First-principles data

O4SnV (Cmmm, No. 65); HSE06; cell volume per atom 10.8 Å³/atom
As8Au2CuLa4 (C2, No. 5), neutral La monovacancy, μ_La at the La-rich limit; r²SCAN; defect formation energy 4.78 eV
BiHf23O48 (Imm2, No. 44); r²SCAN; magnetic moment 0.00 μ_B/atom
MoP8Ta6Ti (Cmm2, No. 35); PBEsol; cell volume per atom 15.2 Å³/atom
AlSi6 (P-3m1, No. 164); r2SCAN, with faces that a learned potential relaxed and DFT didn't; nanoparticle formation energy ΔEf at a size of 5 nm, using slab models relaxed only with a machine-learned interatomic potential 0.301 eV per atom
Ge2Ru4SiSn (P1, No. 1); r²SCAN; cell volume per atom 14.8 Å³/atom
Al2MgO4 (Cm, No. 8); r²SCAN; crystallographic density Dx 3.58 g/cm^3; ΔE vs. competing phases 8 meV atom⁻¹; E_coh 6.14 eV per atom; vs observed: Al2MgO4 (Fd-3m): cohesive energy = 6.101 eV per atom; Al2MgO4 (spinel, Fd-3m): density = 3.55 g/cm³ (given as specific gravity)
Au4BaPt (P-6m2, No. 187), (21-31) face; r²SCAN; γ_surf 0.93 J m-2
MoNbNi3Si (R3m, No. 160); r²SCAN; mean formation energy of a set of vacancies 2.33 eV
Mn2Os3Si (P-62m, No. 189), (10-13) face; r²SCAN; electron work function 4.33 eV
O5Ta2 (Fm-3m, No. 225), (221) face; r²SCAN; γ_surf 0.83 J m-2
Bi2O12S3 (R-3, No. 148); HSE06; calculated VBM–CBM gap 5.97 eV
C2CeNZr2 (P4/nmm, No. 129); r²SCAN; calculated VBM–CBM gap 0.00 eV
K2O4Ti (Cmcm, No. 63); HSE06; calculated minimum direct band gap 4.16 eV; crystallographic density Dx 3.02 g/cm^3; ΔE vs. competing phases 104 meV atom⁻¹
CaCs4H4S (I4/m, No. 87), (001) face; r2SCAN+rVV10; γ_surf 0.22 J m-2
HfCoAs (Pnma); r²SCAN; crystallographic density Dx 11.81 g/cm^3; ΔE vs. competing phases 46 meV atom⁻¹; E_coh 5.42 eV per atom; DOS at the Fermi level 0.10 per eV per atom
V16Cd8C11 (R-3m), (0001) surface; PBEsol; γ_surf 0.71 J m-2
La6N14ThZr7 (R-3, No. 148); r²SCAN; formation energy per atom -1.76 eV per atom
C8Sc6WZr2 (P-31m, No. 162); r²SCAN; crystallographic density Dx 5.38 g/cm^3; ΔE vs. competing phases 56 meV atom⁻¹; E_coh 6.78 eV per atom; DOS at the Fermi level 0.15 per eV per atom
Pd6Ge2Te (P-62m); RPBE (remark: −0.33 eV on another face); ΔE_H (RPBE) 0.00 eV
Cd2HfRe3Ti4 (P4mm, No. 99); r2SCAN+rVV10 (remark: the magnetic order is undecided); magnetic moment 0.14 μ_B/atom
As3Ni4P2 (P-6m2, No. 187), (10-12) face, NM calculation; r²SCAN; γ_surf 0.92 J m-2
Ni13V3Zn2 (Cmmm, No. 65); HSE06; calculated VBM–CBM gap 0.00 eV
Ge3N8Sn3 (R-3m, No. 166); r²SCAN; magnetic moment 0.00 μ_B/atom
Ag2Ir2O7 (Fd-3m); r²SCAN (remark: the magnetic order is undecided); magnetic moment 0.12 μ_B/atom
AgBa24F23N8 (P1, No. 1), (11-1) face; r²SCAN (remark: may be polar); γ_surf 0.27 J m-2
Lu2Cu2O5 (Pna21); r2SCAN+U+rVV10; cell volume per atom 12.3 Å³/atom; vs observed: volume = 12.50 Å³/atom (diffraction)
BaLu2SeSn2 (Pmmn, No. 59); r2SCAN+rVV10; cell volume per atom 28.5 Å³/atom
CsRbSc4Hf6N12 (Pmma); r²SCAN; cell volume per atom 13.1 Å³/atom
SmAlO3 (Pnma); HSE06 (remark: 4f levels left out); calculated VBM–CBM gap 6.37 eV
Ba4O8TeV2 (C2/m, No. 12), element: O; r²SCAN; mean screening shift of the O 1s core level 1.29 eV
BaO13Ti6 (P-1, No. 2); HSE06; calculated minimum direct band gap 4.34 eV